Computed values

## NiGe3P4 (space group I-42m, #121)
r2SCAN with spin-orbit coupling results
E_inv (r2SCAN, negative for inverted bands): 0.19 eV

## Ta6O (space group C2/c, #15), (132) face
DFT (r2SCAN) results
specific surface energy: 2.5 J/m2

## KLaCd2Te2S2 (space group R-3m, #166)
r2SCAN+rVV10 results
heat of formation: -1.3 eV per atom

## Mg4In (space group I4/m, #87)
DFT (r2SCAN) results
G: 21 GPa
tensile modulus: 55 GPa

## UNiC2 (space group P4/nmm, #129)
DFT (r2SCAN) results
volume per atom: 11 Å³/atom

## CoNi3Be5 (space group I4mm)
DFT (r2SCAN) results
electron-phonon resistivity at 300 K: 9 micro-ohm cm

## breyite (CaSiO3)
DFT (r2SCAN) results
heat of formation: -3.3 eV per atom
experiment: formation enthalpy = -1635 kJ/mol (triclinic)

## CoIr4 (space group I4/m, #87)
DFT (r2SCAN) results
volume per atom: 14 Å³/atom

## MoPt2 (space group Immm), (051) surface
DFT (r2SCAN) results
specific surface energy: 2.5 J/m2

## TlPaO3 (space group Pm-3m, #221)
hybrid DFT (HSE06) results
low-frequency dielectric constant: 40

## K3Na2LiP18 (space group P1, #1)
DFT (r2SCAN) results
net spin moment: 0.0 Bohr magnetons per atom

## CdAl3Sb4 (space group I-42m, #121)
DFT (r2SCAN) results
charge-current spin polarization Pj (majority spin positive): 0.00 %
smallest principal plasma frequency: 2.78 eV
intraband plasma frequency maximised over crystal directions: 3.09 eV
product of bulk resistivity and electron mean free path: 27.2 10⁻¹⁶ Ω m²
ρλ figure of merit along the optimum axis: 25.6 10⁻¹⁶ Ω m²
resistivity times electron mean free path along the axis where the product is largest: 31.0 10⁻¹⁶ Ω m²

## RbAsOF2 (space group P2_12_12_1, #19)
hybrid DFT (HSE06) results
calculated minimum direct band gap: 5.46 eV

## MnCu3 (space group P4/mmm), (103) surface
DFT (r2SCAN) results
specific surface energy: 1.8 J/m2

## Hg8Te (space group P4/m, #83)
r2SCAN+rVV10 results
net spin moment: 0.0 Bohr magnetons per atom

## GaAl4P5 (space group R3m, #160)
r2SCAN+rVV10 results
heat of formation: -0.7 eV per atom

## W13Mo3 (space group Amm2)
DFT (r2SCAN) results
ħω_p (r²SCAN): 6.96 eV
300 K resistivity of 8-nm-wide square nanowires calculated with the r²SCAN functional: 18.5 micro-ohm cm
electron-phonon resistivity at 77 K in the Ziman approximation: 0.80 micro-ohm cm
Drude relaxation time at 300 K (r2SCAN): 15.8 fs
phonon-limited (1/ρ)(dρ/dT) at T = 300 K from r2SCAN: 0.372 % per K
r2SCAN electrical resistivity anisotropy ratio (max/min): 1.01

## La3Mg2TaO9 (space group P2_1/c, #14), temperature: 600
Boltzmann equation in r2SCAN results
average frequency-normalised phonon linewidth at 600 K (Boltzmann transport, r2SCAN): 5.98 %
off-diagonal share of the lattice thermal conductivity at 600 K from r2SCAN Boltzmann transport: 47.05 %

## BaZnPF (space group P4/nmm, #129)
hybrid DFT (HSE06) results
heat of formation: -2.0 eV per atom

## Zr5Al2SiN (space group C2/m, #12)
DFT (r2SCAN) results
volume per atom: 18 Å³/atom

## ZrN (space group P6_3/mmc, #194)
DFT (r2SCAN) results
lowest principal resistivity ρ_min at 300 K (phonon scattering only): 9.24 micro-ohm cm
ratio of the largest to the smallest principal resistivity: 3.76
phonon-limited resistivity at 77 K from the Ziman formula (r2SCAN): 1.31 micro-ohm cm
phonon-limited (1/ρ)(dρ/dT) at T = 300 K from r2SCAN: 0.445 % per K
Drude relaxation time at 300 K (r2SCAN): 10.3 fs
ħω_p (r²SCAN): 5.12 eV
experiment: ZrN (Fm-3m): plasma energy = 7.66 eV (film, 295 K, Drude-Lorentz fit to published optical spectra)

## K2SrBeI4Br2 (space group Cmc2_1, #36)
DFT (r2SCAN) results
heat of formation: -1.6 eV per atom

## CuBS (space group R3m)
r2SCAN+D4 results
net spin moment: 0.0 Bohr magnetons per atom

## LaNbO4 (space group P2_1/c, #14)
DFT (r2SCAN) results
heat of formation: -3.4 eV per atom

## NiMnO3 (space group R3c, #161)
r2SCAN+U results
r2SCAN+U BTE phonon MFP at 50% thermal conductivity accumulation at 300 K: 79.5 nm
four-phonon scattering fraction for heat-carrying modes at 300 K from the Boltzmann transport equation with r2SCAN+U: 2.0 %

## Na3Fe2RhAs3 (space group Pmmn, #59)
DFT (r2SCAN) results
bulk modulus B0: 49 GPa

## TiNb2C3 (space group P-3m1, #164)
anisotropic Eliashberg theory in r2SCAN results
Tc (anisotropic Eliashberg, r2SCAN): 9.5 K

## Ag2AuSn5P6 (space group I-42m, #121)
DFT (r2SCAN) results
net spin moment: 0.0 Bohr magnetons per atom

## CoFe3Al8N12 (space group P3m1, #156)
DFT (r2SCAN) results
net spin moment: 0.0 Bohr magnetons per atom

## TiCoB4 (space group Pbam, #55), (211) face, no spin
DFT (r2SCAN) results
specific surface energy: 2.1 J/m2

## Tl2S (space group P-3m1, #164), (01-12) face
r2SCAN+rVV10 results
remark: perhaps lowered by a distortion
specific surface energy: 0.3 J/m2

## RbAuAl2Te4 (space group P2/m, #10)
DFT (r2SCAN) results
heat of formation: -0.6 eV per atom